{"compound": "Ir2Ti2Y", "space_group": "I4/mmm, #139", "method": "GGA-PBEsol", "mean density of states in a window of roughly ±0.2 eV centred on EF [states/eV per atom]": 0.947}
{"compound": "BaCu3O4", "space_group": "Cmmm, #65", "system": "-1.5% uniaxial deformation along [100]", "expt.": "unstrained BaCu3O4 (Cmmm): volume 14.80 Å³/atom (diffraction)", "method": "PET-OMat-S (machine-learned potential)", "volume [Å³ per atom]": 15}
{"compound": "SnPtS4", "space_group": "P-4m2", "system": "+2% uniaxial strain along [001]", "method": "HSE06 hybrid DFT", "unit cell dimension a [Å]": 7.178, "unit-cell edge length c [Å]": 10.29, "ρ [g/cm3]": 5.537, "mean nearest-neighbor separation [Å]": 2.437, "shortest bond length from Pt to its first coordination sphere [Å]": 2.376, "maximum first-shell bond length around platinum [Å]": 2.388}
{"compound": "ordered In0.5Al0.5O", "space_group": "Cm, #8", "method": "HSE06 hybrid DFT", "calculated minimum direct band gap [eV]": 1.607}
{"compound": "Ir2Sc3Zn", "space_group": "P4/mmm, #123", "system": "in the unit cell of Sc3Co2Zn", "method": "GGA-PBEsol", "compression modulus [GPa]": 181}
{"compound": "C12H12N2Te2", "space_group": "P-1", "system": "-1.2% uniaxial strain along [001]", "method": "r²SCAN+D3(BJ)", "remark": "doubtful", "harmonic average of the effective mass of holes over crystal directions [mₑ]": 1.305}
{"compound": "Sr3ZnO4", "space_group": "Pm-3m", "method": "r2SCAN meta-GGA", "volume [Å³ per atom]": 16}
{"compound": "AuCoInPd", "space_group": "Pmmm, #47", "method": "PET-OMat-S (machine-learned potential)", "Voigt–Reuss–Hill shear modulus [GPa]": 40.83, "Young's modulus (Voigt–Reuss–Hill average) [GPa]": 110.2, "Poisson's ratio (Hill)": 0.349, "aggregate compressional wave velocity VP [km/s]": 3.792, "transverse sound velocity vt of the polycrystalline aggregate [km/s]": 1.824, "Debye temperature derived from elastic moduli [K]": 241.6}
{"compound": "GaGdO3", "space_group": "Pm-3m, #221", "method": "mBEEF", "magnetic moment [μB/atom]": 1.4}
{"compound": "U2Cu4P5", "space_group": "I4/mmm", "method": "r²SCAN+SOC", "magnetic moment [μB/atom]": 0.3}
{"compound": "Mn5Fe2Pt3", "space_group": "P4/mmm", "method": "HSE06 hybrid DFT", "mean density of states in a window of roughly ±0.2 eV centred on EF [states/eV per atom]": 0.303, "spin polarisation of the electronic states near the Fermi level [%]": 53.52, "largest local spin magnetic moment μ_spin [Bohr magnetons]": 4.311}
{"compound": "CLu2S", "space_group": "R-3m, #166", "method": "PET-MAD-S 1.6 (machine-learned potential)", "compression modulus [GPa]": 114}